Computed values

Formula & Symmetry & System & Method & Result & observed \\
\hline
Bi$_{2}$O$_{2}$Te & I4/mmm, tetragonal & ε$_{biax}$ = +1.6% in the (110) plane & PBEsol+D3 & density of states N(E) averaged over approximately E$_{F}$ ± 0.2 eV 0.077 states/eV per atom & - \\
L12 FePd$_{3}$ & Pm$\bar{3}$m, cubic & - & DFT-HSE06 & density of states N(E) averaged over approximately E$_{F}$ ± 0.2 eV 0.359 states/eV per atom; spin polarization ratio near the Fermi energy -37.39 %; largest on-site spin moment 3.847 μ_B & ordered moment = 2.73 μB (AuCu3 type, for Fe, literature value, atomic order possibly incomplete) \\
BaFeO$_{3}$ & Pm$\bar{3}$m, cubic & under biaxial strain of -2.25% in the (001) plane, other dimensions fixed & DFT-r2SCAN & density of states N(E) averaged over approximately E$_{F}$ ± 0.2 eV 0.157 states/eV per atom; spin polarization ratio near the Fermi energy 31.93 %; largest on-site spin moment 3.374 μ_B; strain energy 15.53 meV atom⁻¹; mean in-plane normal stress in the tension-positive convention -9.142 GPa & - \\
N$_{4}$NbTi$_{3}$ & Pm$\bar{3}$m, cubic & - & DFT (LDA) & density of states N(E) averaged over approximately E$_{F}$ ± 0.2 eV 0.411 states/eV per atom & - \\
RuTa$_{5}$ & C2/m, monoclinic & - & optB88-vdW & density of states N(E) averaged over approximately E$_{F}$ ± 0.2 eV 0.696 states/eV per atom & - \\
Ni3In2Ge & P6/mmm & -2.4% biaxial strain in the (11-20) plane, other dimensions held & DFT-HSE06 & density of states N(E) averaged over approximately E$_{F}$ ± 0.2 eV 0.366 states/eV per atom; strain energy 16.49 meV atom⁻¹; mean in-plane normal stress in the tension-positive convention -7.384 GPa & - \\
Al$_{5}$RhW$_{4}$ & P4/m, tetragonal & - & r2SCAN+SOC & density of states N(E) averaged over approximately E$_{F}$ ± 0.2 eV 0.569 states/eV per atom & - \\
AlAsGa$_{3}$N$_{3}$ & Cm, monoclinic & in the unit cell of AlGa$_{3}$N$_{3}$P & BEEF-vdW & density of states N(E) averaged over approximately E$_{F}$ ± 0.2 eV 0.073 states/eV per atom & - \\
Al$_{2}$Ru$_{7}$ & P$\bar{3}$m1, trigonal & in the unit cell of Fe$_{7}$Al$_{2}$ & HSE03 & density of states N(E) averaged over approximately E$_{F}$ ± 0.2 eV 0.482 states/eV per atom; spin polarization ratio near the Fermi energy 9.60 %; largest on-site spin moment 1.908 μ_B & - \\
GeNi & P4/nmm, tetragonal & ε$_{biax}$ = -4.5% in the (110) plane & DFT-r2SCAN & density of states N(E) averaged over approximately E$_{F}$ ± 0.2 eV 0.321 states/eV per atom; Fermi-surface average of v$_{F}$ 5.577 10⁵ m/s; strain energy 71.88 meV atom⁻¹; mean in-plane normal stress in the tension-positive convention -22.12 GPa & - \\
SrRu2S4O2 & C2 & +2% biaxial strain in the (001) plane & DFT-r2SCAN & density of states N(E) averaged over approximately E$_{F}$ ± 0.2 eV 0.448 states/eV per atom; strain energy 7.799 meV atom⁻¹; mean in-plane normal stress in the tension-positive convention 3.319 GPa & - \\
PtSi & C2/m, monoclinic & - & LDA (VWN) & density of states N(E) averaged over approximately E$_{F}$ ± 0.2 eV 0.294 states/eV per atom; Fermi-surface average of v$_{F}$ 10.58 10⁵ m/s & - \\
AgGeH$_{6}$Tl & P312, trigonal & - & AM05 & density of states N(E) averaged over approximately E$_{F}$ ± 0.2 eV 0.100 states/eV per atom & - \\
BaPtIn3 & I4mm & - & DFT-HSE06 & density of states N(E) averaged over approximately E$_{F}$ ± 0.2 eV 0.415 states/eV per atom & - \\
BaGeMn & P4/nmm, tetragonal & pressurized to 1 GPa & DFT-PBEsol & density of states N(E) averaged over approximately E$_{F}$ ± 0.2 eV 0.863 states/eV per atom; spin polarization ratio near the Fermi energy -38.60 %; largest on-site spin moment 2.337 μ_B & BaGeMn (P4/nmm) at ambient pressure: ordered moment = 3.7 μB (powder, for Mn, neutron diffraction) \\
AgAu$_{2}$Ga$_{2}$Y & P$\bar{3}$m1, trigonal & - & DFT-PBEsol & density of states N(E) averaged over approximately E$_{F}$ ± 0.2 eV 0.442 states/eV per atom; shear modulus (VRH average) 34.37 GPa; Young's modulus (Voigt–Reuss–Hill average) 93.05 GPa; elastic constant C$_{11}$ 187.0 GPa; elastic constant C$_{12}$ 101.0 GPa; elastic constant C$_{13}$ 80.36 GPa & - \\